PBE+rVV10L run on K2BrI in P4/mmm, (110) surface, 11.9 Å film finished: electron affinity = 2.06 eV
PBE run on InGa2P3 in Imm2, (010) surface, 5.9 Å film finished: electron affinity = 5.06 eV
PBE run on rutile-type silica, (001) surface, 4.0 Å film finished: electron affinity = 5.03 eV [observed: SiO2 (phase not stated): electron affinity = 0.9 eV]
PBE run on t-zirconia, (100) surface, 9.1 Å film finished: electron affinity = 2.19 eV [observed: ZrO2 (phase not stated): electron affinity = 2.5 eV]
LDA run on As4SO2Se3, ultrathin sheet (remark: doubtful) finished: electron affinity = 4.76 eV
PBEsol+D3(BJ) run on In5P3As2 in R3m, (11-20) surface, 6.3 Å film finished: electron affinity = 4.56 eV
PBEsol run on Ge2SSe, ultrathin sheet finished: electron affinity = 3.35 eV
PBE+D3(BJ) run on Mg3ZnO4 in C2/m, (010) surface, 7.6 Å film finished: electron affinity = 3.40 eV
LDA run on SnTe (tin telluride) in R-3m, ultrathin sheet, 3 layers finished: electron affinity = 4.19 eV [observed: SnTe (cubic, Fm-3m): electron affinity = 4.5 eV (298 K)]
PBE+D3(BJ) run on SnSSe in C2/m, sheet, 2 layers finished: electron affinity = 5.25 eV
PBE run on zinc-blende aluminum antimonide, (110) surface, 6.6 Å film finished: electron affinity = 4.87 eV [observed: electron affinity = 3.65 eV (single crystal, (110) face, photoelectric threshold minus gap)]
PBE run on GaAl2AsSb2 in Imm2, (010) surface, 12.7 Å film finished: electron affinity = 4.26 eV
HSE06@PBE run on α-lead fluoride, (001) surface, 11.5 Å film finished: electron affinity = 1.72 eV
PBE run on As4P3Br3, neutral P vacancy (site 2 of 3) in a sheet, 30-atom cell (remark: doubtful) finished: electron affinity = 4.84 eV
PBE+D3(BJ) run on γ-CuI in F-43m, (110) surface, 8.4 Å film finished: electron affinity = 2.95 eV [observed: CuI (F-43m): electron affinity = 3 eV]
HSE06 run on WMoSe4 in Pmmn, ultrathin sheet, 2 layers finished: electron affinity = 3.72 eV
PBEsol run on hexagonal gallium nitride, (10-10) surface, 11.0 Å film finished: electron affinity = 4.11 eV [observed: electron affinity = 4.06 eV ((10-10) face, scanning tunnelling spectroscopy in vacuum)]
PBEsol run on Ga5As2Sb3 in R3m, (11-20) surface, 8.5 Å film finished: electron affinity = 3.86 eV
LDA run on AgBiS2 (silver bismuth sulfide) in R-3m, (11-20) surface, 8.1 Å film finished: electron affinity = 4.23 eV
PBE+D3(BJ) run on WMoS4 in Cm, ultrathin sheet, 2 layers (remark: doubtful) finished: electron affinity = 4.13 eV
PBE+D3(BJ) run on In2SeS in Cm, ultrathin sheet, 2 layers (remark: doubtful) finished: electron affinity = 4.59 eV
PBE+D3(BJ) run on gamma-GaSe in R3m, sheet, 3 layers finished: electron affinity = 4.08 eV [observed: GaSe (phase not stated): electron affinity = 3.35 eV]
PBE run on GaAlO3 in R3c, (11-20) surface, 9.9 Å film finished: electron affinity = 4.89 eV
HSEsol run on ZnSnSb2 (zinc tin antimonide) in I-42d, (110) surface, 4.4 Å film finished: electron affinity = 4.24 eV
SCAN run on Ga2Al3P2As3 in Cm, (010) surface, 7.9 Å film finished: electron affinity = 4.21 eV
PBE0@PBE run on PbSnTe2, (110) film, about 10 Å thick ({100} on the underlying cubic axes), with Ge for the outermost Sn finished: electron affinity = 3.69 eV
PBEsol run on 1T-HfS2 in P-3m1, sheet, 3 layers finished: electron affinity = 5.33 eV
PBEsol run on CsCd4P3 in R-3m, (11-20) surface, 4.3 Å film finished: electron affinity = 2.24 eV
SCAN run on CuCrS2 (copper chromium disulfide) in R3m, (11-20) surface, 6.9 Å film finished: electron affinity = 4.93 eV
PBEsol run on BGaAlSb3 in P3m1, (11-20) surface, 4.1 Å film finished: electron affinity = 3.88 eV
PBE0@PBE run on Al2AsSb in R3m, (11-20) surface, 10.6 Å film finished: electron affinity = 3.93 eV
PBEsol run on SrCaSi in Pnma, (001) surface, 13.5 Å film finished: electron affinity = 2.23 eV